Computed values

Pb2SSe, sheet, -1.6% biaxial strain in its plane by HSEsol (remark: doubtful) → CBM depth below vacuum 2.70 eV
tetragonal Pb4CdS4Te [I4/m] by PBEsol (remark: doubtful) → hole conductivity effective mass (directional harmonic mean) 0.386 m0
orthorhombic Sb3NbO7 [C2221] by HSE06 → computed electronic band gap 1.99 eV
4BS (Pb5SO8), biaxially strained by -2% in the (001) plane by r²SCAN → mean atomic volume 17.6 Å³ per atom; vs observed: unstrained Pb5SO8 (P21/c): volume 17.52 Å³/atom (diffraction)
Cs3SnSb3 [Cm] by MACE-MPA-0 (machine-learned potential) → G_VRH 7.14 GPa, VRH-averaged elastic modulus E 18.33 GPa, Poisson's ratio from the Hill-averaged bulk and shear moduli 0.284, aggregate compressional wave velocity VP 2.278 km s⁻¹, transverse wave speed cT in a polycrystalline solid 1.250 km s⁻¹, Debye temperature from elastic wave velocities 115.9 K
Co7Ni [P-6m2] by BEEF-vdW (remark: doubtful: it includes the strain energy of another functional's geometry) → E_f 0.00 eV atom⁻¹
tetragonal FePdSb [P4/nmm] by r²SCAN → magnetization M 0.95 μB per atom
IrTe6Cl3 [R-3c] by LDA → computed electronic band gap 0.97 eV
monoclinic HfSn3O8 [P2], under 3 GPa by PBEsol → electron effective mass m* 0.28 m0
monoclinic Y2Si2Se7 [C2/m] by r²SCAN → average distance from the Se site to the atoms in its nearest-neighbour shell 2.265 angstrom
ZnInGaSe3Te [P1], +1.2% uniaxial strain along [100] by PET-OMAD-S (machine-learned potential) → mean atomic volume 27.0 Å³ per atom
Al2SeSCl2 [Pm] by PBEsol+D3(BJ) (remark: doubtful) → electron effective mass m* 0.36 m0